First-principles data

formula  symmetry  case  method  remark  result  expt.
VHfSe2Te2  P-3m1  -  rVV10  -  N(E) within ~0.2 eV of EF 0.645 states/eV per atom; electron spin polarization in an energy window around EF 66.60 %; modulus of rigidity (Hill average) 16.61 GPa; aggregate Young's modulus Y (VRH) 43.45 GPa; elastic tensor component C11 69.59 GPa; elastic tensor component C12 35.70 GPa  -
ordered Ge0.125Si0.875  R3  in the SnSi7 lattice  HSE06 hybrid DFT  doubtful  calculated bandgap energy 0.24 eV  -
HfNb3S6Te2  P3m1  -  r2SCAN+D3(BJ)  -  mass per unit volume 5.719 g/cc; average nearest-neighbor distance ⟨dNN⟩ 2.546 Å; unit cell dimension a 3.469 Å; c 25.20 Å; average nearest-neighbor distance at the 6-coordinate Nb site 2.588 Å  -
LiNaSeO4  I-4  -  DSH  -  calculated bandgap energy 9.41 eV  -
CuAuBa2As2  Amm2  -  r2SCAN+rVV10  -  N(E) within ~0.4 eV of EF 0.144 states/eV per atom  -
SrBa2B2O6  C2/m  -  SevenNet-0 (machine-learned potential)  without LO-TO splitting  maximum zone-center phonon frequency (no LO-TO splitting) 1175 cm⁻¹  -
LaRu2Zn3  P6/mmm  -  HSE06 hybrid DFT  doubtful: it includes the strain energy of another functional's geometry  formation energy -0.17 eV per atom  -
HfSeH2  R-3m  -  r2SCAN+D3(BJ)  -  me* 0.50 m₀  -
AuNa4I2Cl  P2/m  -  HSE06 hybrid DFT  -  calculated bandgap energy 2.87 eV  -
Al2NbNi  P4/mmm  -  DFT (PBEsol)  -  bulk modulus K 159 GPa  -
C40 CrSi2  P6222  -  PET-OMAD-S+D3(BJ) (machine-learned potential)  -  V/N 11.2 A^3/atom  volume 12.02 Å³/atom (diffraction)
Cu3Ir4Ge2  P-3m1  -  HISS  -  calculated bandgap energy 0.00 eV  -
SnCa8GeP2  I4/mmm  3 GPa  r2SCAN meta-GGA  -  minimum optical phonon frequency ω_min at the Γ point (imaginary modes negative) 79.56 cm⁻¹  -
Cd3PbSeTe3  Pmm2  -  r2SCAN+rVV10  doubtful  direction-averaged hole mass mh (harmonic mean) 0.905 m₀  -
ordered Ge0.125Si0.875C  P-4m2  -  r2SCAN meta-GGA  -  minimum optical phonon frequency ω_min at the Γ point (imaginary modes negative) 140.3 cm⁻¹; orientation-averaged phonon thermal conductivity at room temperature 221.6 W/(m K); phonon thermal conductivity perpendicular to the c-axis at room temperature 262.6 W/(m K); c-axis κ_lat at room temperature 139.8 W/(m K); orientation-averaged phonon thermal conductivity at room temperature for isotopically pure material 271.7 W/(m K)  -
TaWMoAs3  R3  on the lattice of TaWMoP3  r2SCAN meta-GGA  -  N(E) within ~0.2 eV of EF 0.474 states/eV per atom  -
AuLi4  I4/mmm  on the lattice of AuMg4  r2SCAN meta-GGA  -  N(E) within ~0.2 eV of EF 0.351 states/eV per atom  -
Rh3Ca2As  R-3m  (0001) biaxial strain, ε = -0.5%  r2SCAN meta-GGA  -  unit cell dimension a 5.496 Å; c 11.97 Å; mass per unit volume 7.381 g/cc; average nearest-neighbor distance ⟨dNN⟩ 2.677 Å; minimum first-shell coordination distance d_min of Rh 2.549 Å; distance from Rh to its farthest first-shell neighbor 3.141 Å  -
In3Al2N3Sb2  R3m  -  HISS  -  calculated bandgap energy 0.00 eV  -
Li4RbCsAsP  Pmm2  -  PBEsol+D3(BJ)  -  V/N 23.0 A^3/atom  -
ordered Si0.5Ge0.5O2  P1  -  DFT (PBEsol)  -  highest Gamma-point phonon wavenumber of the calculated cell 1086 cm⁻¹; mixing enthalpy with respect to C2/c SiO2 and C2/c GeO2 12.34 meV per atom  -
monoclinic InSe  -  -  DFT-LDA  -  calculated bandgap energy 0.52 eV  InSe (γ, R3m): band gap 1.29 eV
NaHS  I4/m  +1.2% biaxial strain in the (001) plane  DFT (PBEsol)  -  minimum optical phonon frequency ω_min at the Γ point (imaginary modes negative) 35.27 cm⁻¹; direction-averaged optical dielectric constant 3.718; n∞ (orientational average) 1.928; refractive index difference ne − no -0.129  -
Ru3Ni  P-6m2  -  PBEsol+DMFT  -  calculated bandgap energy 0.00 eV  -